Calculated properties

formula; symmetry; system; functional; remark; atomic volume [Å³ per atom]; measured
In₄GaAlN₆; Cm, no. 8; +2% strain applied along the [001] axis; GGA-PBEsol; -; 14.0; -
SnSiO₄; Cmmm, no. 65; -; r²SCAN; -; 9.9; -
delafossite AuAlO₂; R3̄m, no. 166; -; MACE-MPA-0 (machine-learned potential); -; 11.3; -
body-centered cubic Mo; -; -; LDA; -; 15.1; volume 15.57 Å³/atom (diffraction)
VTaC₂; R3̄m, no. 166; -; SevenNet-0 (machine-learned potential); -; 10.2; -
Mn2CoP; I-4; -; GGA-PBE; -; 11.7; -
HfWMo₂N₄; P3m1, no. 156; 5 GPa; MACE-MPA-0 (machine-learned potential); -; 10.4; -
TiSiO₄; C2/m, no. 12; +3% strain applied along the [010] axis; GGA-PBEsol; -; 10.1; -
fluorite-type ScH₂; -; -; SevenNet-l3i5 (machine-learned potential); -; 9.1; volume 9.12 Å³/atom (diffraction)
RuCoPd2Si8; P2/m; -; PET-OMat-S (machine-learned potential); doubtful: it relaxed to a cell whose proportions differ from the given one's by over 8%; 15.1; -
polydymite (Ni₃S₄); -; (001) plane strained biaxially by -2.4%; SevenNet-l3i5 (machine-learned potential); -; 14.6; unstrained Ni3S4 (Fd-3m): volume 16.05 Å³/atom (diffraction)
cubic SrF₂; Fm3̄m, no. 225; 8 GPa; r²SCAN; -; 14.9; SrF2 (Fm-3m) at ambient pressure: volume 15.54 Å³/atom (diffraction)